First-principles data

Al7As5Sb2 (R3m, rhombohedral) (at 3 GPa) was studied in HISS, where its calculated direct gap Eg,dir equals 1.863 eV.

Within DFT-LDA, Mn5Rh (P-62m) (remark: doubtful: it includes the strain energy of another functional's geometry) is found to have a formation energy from the elements of -0.05 eV per atom.

ZrOSe (P4/nmm, tetragonal) (on the lattice of ZrOS) was studied in WC, where its calculated direct gap Eg,dir equals 0.217 eV.

Within DFT (PBEsol), CsRb2CeCl6 (R3) is found to have a lowest q = 0 optical phonon frequency ν_opt (minus sign if imaginary) of 42.44 1/cm.

CdZn3Te2Se2 (Amm2, orthorhombic) was studied in MACE-MPA-0 (machine-learned potential), where its Debye temperature ΘD from the average sound velocity equals 209.5 K.

Within PET-MAD-S 1.6 (machine-learned potential), InGa5ScP7 (R3m) is found to have a volume of 21.8 Å^3/atom.

NiPd5 (Cmmm, orthorhombic) was studied in optB88-vdW, where its magnetic moment equals 0.31 μB/atom.

NaGa4 (I4/mmm) was studied in HSE06 hybrid DFT, where its volume equals 20.1 Å^3/atom. When it is measured, the volume is 19.96 Å³/atom (diffraction).